First-principles data

Within DFT-LDA, Cd2SSe (P3m1) is found to have a volume per atom of 25.7 A^3/atom.

CdCu2O3 (P3m1) was studied in GGA-PBEsol, where its volume per atom equals 12.6 A^3/atom.

PbGe7 (Pmm2) was studied in GFN1-xTB (tight binding), where its volume per atom equals 26.1 A^3/atom.

In₅BP₆ (Cm) was studied in PET-OMat-S (machine-learned potential), where its volume per atom equals 23.3 A^3/atom.

Within GGA-PBEsol, hcp Al (P63/mmc) (started as hcp) is found to have a volume per atom of 16.3 A^3/atom. Measurements on Al (Fm-3m) find a volume of 16.60 Å³/atom (diffraction).

tetragonal K2SnBr6 (P4/mnc) was studied in PET-MAD-S 1.6 (machine-learned potential), where its volume per atom equals 33.0 A^3/atom.

Within PBE+D3(BJ), HfZr₂TaSe₈ (hafnium zirconium tantalum selenide) (P2/m) (-1.2% uniaxial strain along [001]) is found to have a volume per atom of 23.0 A^3/atom.

the Pt-In compound PtIn₂ (Fm3̄m) was studied in GGA-PBE, where its volume per atom equals 22.8 A^3/atom. In the lab, it shows a volume of 21.48 Å³/atom (diffraction).

Sr3CrO4F (I4/mcm) was studied in PBE+U, where its volume per atom equals 15.3 A^3/atom.

TaNbN2 (Imm2) was studied in DFT-LDA, where its volume per atom equals 10.5 A^3/atom.

TaSi4C5 (R3m) was studied in PET-MAD-S 1.6 (machine-learned potential), where its volume per atom equals 11.1 A^3/atom.

beta-tridymite SiO2 (P63/mmc) (at 6 GPa) was studied in MACE-MPA-0 (machine-learned potential), where its volume per atom equals 16.6 A^3/atom. As measured, SiO2 (P63/mmc) at ambient pressure has a volume of 15.23 Å³/atom (diffraction).

nickel monosilicide (Pmmn) was studied in r²SCAN, where its volume per atom equals 11.3 A^3/atom. Experiment gives NiSi (Pnma) a volume of 12.10 Å³/atom (diffraction).

Within GGA-PBE, PtNiSi (platinum nickel silicide) (P6₃/mmc) (at 2.5 GPa) is found to have a volume per atom of 12.7 A^3/atom.

Within vdW-DF-C09, ordered Sn₁.₅Ge₀.₅C (Imm2) is found to have a volume per atom of 20.1 A^3/atom.

Within GGA-PBEsol, ordered Zr₀.₅Ti₀.₅Se₂ (P4̄m2) (at 3 GPa) is found to have a volume per atom of 21.2 A^3/atom. Experimentally, Zr0.5Ti0.5Se2 (P2/m) at ambient pressure has a volume of 23.13 Å³/atom (diffraction).

cubic Laves phase HfNi₂ was studied in MACE-MPA-0 (machine-learned potential), where its volume per atom equals 13.9 A^3/atom. Experimentally, HfNi2 (Fd-3m) has a volume of 13.72 Å³/atom (diffraction).

Within GGA-PBEsol, ordered GeS₀.₃₇₅Se₀.₆₂₅ (C2/m) is found to have a volume per atom of 20.6 A^3/atom.

Within GGA-PBE, Ni2PI (Pmn21) is found to have a volume per atom of 18.7 A^3/atom.

Si₂CGe (Cm) (+1.2% uniaxial strain along [100]) was studied in DFT-LDA, where its volume per atom equals 14.7 A^3/atom.

Within r²SCAN, CsCl-type TiFe (+1.2% biaxial strain in the (001) plane) is found to have a volume per atom of 12.9 A^3/atom. In experiments on unstrained TiFe (Pm-3m), the volume is 13.18 Å³/atom (diffraction).

LiScAs₂O₇ (C2) was studied in DFT-LDA, where its volume per atom equals 12.1 A^3/atom.

Within PET-OMat-S (machine-learned potential), ordered PbTe₀.₅S₀.₅ (Fmmm) (at 4 GPa) is found to have a volume per atom of 27.2 A^3/atom.

Rb3Na2Br5 (I4/mmm) (at 2 GPa) was studied in PBE+D3(BJ) (remark: doubtful: the cell isn't fully relaxed), where its volume per atom equals 32.4 A^3/atom.

LiSbSe₂ (Cm) was studied in GGA-PBE, where its volume per atom equals 24.4 A^3/atom.

Within GGA-PBE, Ga4Al2P3Sb3 (P-4m2) is found to have a volume per atom of 25.2 A^3/atom.

Ge3NbSe8 (Pm-3m) (at 4.5 GPa) was studied in PET-OMat-S (machine-learned potential), where its volume per atom equals 21.9 A^3/atom.

Within GGA-PBE, B2 NiMn (Pm-3m) is found to have a volume per atom of 12.4 A^3/atom. As measured, it has a volume of 13.23 Å³/atom (diffraction).

Within GGA-PBEsol, Sc2AlP3 (P-6m2) is found to have a volume per atom of 17.8 A^3/atom.

Within PET-MAD-S 1.6 (machine-learned potential), CdHgSSe (R3m) (-2% biaxial strain in the (0001) plane) is found to have a volume per atom of 26.9 A^3/atom.

Within DFT-LDA, AgInPBr (I2₁2₁2₁) is found to have a volume per atom of 26.7 A^3/atom.

Within r²SCAN, Ga₃AsSb₂ (Imm2) is found to have a volume per atom of 26.7 A^3/atom.